{"formula": "MgAl2GeN4", "sg": "Pmn21", "xc": "HSE", "formation energy from the elements [eV/atom]": -1.06}
{"formula": "Sc₇As₂Te₂", "sg": "Imm2", "xc": "r²SCAN", "surface energy of the most stable facet and termination [J m⁻²]": 0.48, "electron work function for the energetically most favorable surface orientation and termination [eV]": 4.15}
{"formula": "Ag₂HgGeSe₄", "sg": "I4̄", "xc": "r²SCAN", "electronic contribution to the dielectric constant from r2SCAN": 10.84}
{"formula": "Hf2GaN", "sg": "P63/mmc", "case": "(10-12) surface", "xc": "r²SCAN", "E_vac − EF [eV]": 3.58}
{"formula": "Al₂SnTe", "sg": "I4̄2d", "xc": "r2SCAN+rVV10", "formation energy from the elements [eV/atom]": -0.14}
{"formula": "CoAs", "sg": "P63/mmc", "xc": "r²SCAN", "formation energy from the elements [eV/atom]": -0.17, "expt.": "CoAs (Pnma): formation enthalpy -40.6 kJ/mol, or -0.21 eV/atom (298.15 K)"}
{"formula": "Bi₂CoO₃(SO₄)", "sg": "Pbcm", "xc": "r2SCAN+U+rVV10", "calculated bandgap [eV]": 3.20}
{"formula": "K3Na8Fe(NO3)2(SO4)6·6H2O", "sg": "R-3", "xc": "r2SCAN+U+rVV10", "V/N [Å³ per atom]": 12.1, "expt.": "volume 12.60 Å³/atom (diffraction)"}
{"formula": "AgVI3", "sg": "C2/m", "xc": "r2SCAN+U+rVV10", "interlayer sliding barrier [meV/Å^2]": 1.59}
{"formula": "Ag2MgSiSe4", "sg": "Pmn21", "xc": "r2SCAN+rVV10", "formation energy from the elements [eV/atom]": -0.59}
{"formula": "potassium tetrachloridoferrate(III) (KFeCl₄)", "sg": "Pnna", "xc": "r2SCAN+U+rVV10", "maximum local magnetic moment [μ_B]": 3.91, "spontaneous magnetization [T]": 0.00, "energy gain of the FM state over the most stable alternative spin configuration [meV per magnetic atom]": -4}
{"formula": "Zr₂Zn₃Al", "sg": "Pmm2", "xc": "r²SCAN", "net magnetic moment μ [μB/atom]": 0.00}